formula & space group & system & functional & remark & ω_max(Γ) [cm^-1] & experimental value \\
\hline
In2ZrBr6 & P-3m1, #164 & - & vdW-DF3-opt2 & without LO-TO splitting & 221 & - \\
wurtzite InP & - & -0.8% axial strain in the [11-20] direction & hybrid DFT (HSE06) & without LO-TO splitting & 337 & unstrained InP (zinc blende, F-43m): highest zone-centre phonon = 305 cm⁻¹ (single crystal, 300 K, Raman scattering) \\
Ga2AsSb & Pmm2, #25 & - & DFT-PBEsol & without LO-TO splitting & 253 & - \\
RbCa2Cl5 & Immm, #71 & - & PET-OMAD-S (machine-learned potential) & without LO-TO splitting & 252 & - \\
K2GeClBr3 & Immm, #71 & - & rev-vdW-DF2 & without LO-TO splitting & 131 & - \\
wurtzite CdO & P6_3mc, #186 & - & DFT (r2SCAN) & without LO-TO splitting & 437 & CdO (rocksalt, Fm-3m): highest zone-centre phonon = 262 cm⁻¹ (infrared measurements) \\
ScGaAlN3 & I4mm, #107 & - & DFT-PBEsol & without LO-TO splitting & 711 & - \\
Ti2SiGe & Amm2 & - & PET-OMAD-S (machine-learned potential) & without LO-TO splitting & 393 & - \\
ZnHfF6 & R-3, #148 & fixed ZnTiF6 cell & r²SCAN+D3(BJ) & without LO-TO splitting & 650 & - \\
KTaO3 & R-3 & - & hybrid DFT (HSE06) & without LO-TO splitting & 801 & KTaO3 (Pm-3m): highest zone-centre phonon = 543 cm⁻¹ (powder, 300 K, infrared reflectivity) \\
WVRu6 & P-6m2, #187 & - & PET-MAD-S 1.6 (machine-learned potential) & without LO-TO splitting & 258 & - \\
ZnTaN2 & I4_1/amd, #141 & - & PET-MAD-S 1.6 (machine-learned potential) & without LO-TO splitting & 585 & - \\
Ti4O5 & I4/m, #87 & - & hybrid DFT (HSE06) & without LO-TO splitting & 624 & - \\
La2Co2Al & Immm & - & HISS & without LO-TO splitting & 299 & - \\
WPt3In2 & P4/mmm, #123 & fixed WNi3In2 cell & DFT-PBEsol & without LO-TO splitting & 241 & - \\
Ti3S2Se4 & P-3m1, #164 & - & r²SCAN+rVV10 & without LO-TO splitting & 372 & - \\
Ta3NbW2 & P4/mmm & - & HSE12 & without LO-TO splitting & 206 & - \\
Se & C2/m, #12 & at a pressure of 3 GPa & PET-OMat-S+D3(BJ) (machine-learned potential) & without LO-TO splitting & 347 & Se (trigonal, P3121) at ambient pressure: highest zone-centre phonon = 29.5 meV (A1 mode, Raman) \\
CaGa2O4 & Cmcm, #63 & - & DFT-PBEsol & without LO-TO splitting & 682 & - \\
In2S3 & C2/m, #12 & +1% biaxial strain parallel to (001) & DFT-PBEsol & without LO-TO splitting & 300 & unstrained In2S3 (tetragonal defect spinel, I41/amd): highest zone-centre phonon = 367 cm⁻¹ (Raman scattering) \\
Ruddlesden-Popper Ba2ZrO4 & I4/mmm & - & DFT-PBEsol & without LO-TO splitting & 531 & - \\
HfPt2Ga & P63/mmc & -0.75% biaxial strain in the (11-20) plane & PET-OMAD-S (machine-learned potential) & without LO-TO splitting & 223 & - \\
KCaBN2 & I-4m2, #119 & - & PET-OMAD-S (machine-learned potential) & without LO-TO splitting & 1644 & - \\
LiK2AlCl6 & Fm-3m, #225 & - & SevenNet-0 (machine-learned potential) & without LO-TO splitting & 345 & - \\
Ag2AuTlTiS4 & P-42m, #111 & - & optB88-vdW & without LO-TO splitting & 375 & - \\
Rb2TeI6 & Fm-3m, #225 & fixed Cs2TeI6 cell & DFT (r2SCAN) & without LO-TO splitting & 156 & - \\
monoclinic Cu2SiS3 & - & +5.4% shear, axes [010] and [100] & DFT-PBEsol & without LO-TO splitting & 546 & - \\
NaMoTl2F6 & Fm-3m, #225 & +1% biaxial strain parallel to (111) & DFT (r2SCAN) & without LO-TO splitting & 527 & - \\
ilmenite-type ZnTiO3 & R-3, #148 & +2.4% biaxial strain in (0001), no Poisson relaxation & DFT (r2SCAN) & without LO-TO splitting & 665 & - \\
TaWSe3S & Pm, #6 & +0.75% biaxial strain parallel to (001) & rVV10 & without LO-TO splitting & 340 & - \\
LiHfRhGe & F-43m, #216 & - & PET-MAD-S 1.6 (machine-learned potential) & without LO-TO splitting & 366 & - \\
Cd2Zn4SeS5 & P1, #1 & ε = +3% along [001], all other strain components zero & DFT (r2SCAN) & without LO-TO splitting & 310 & - \\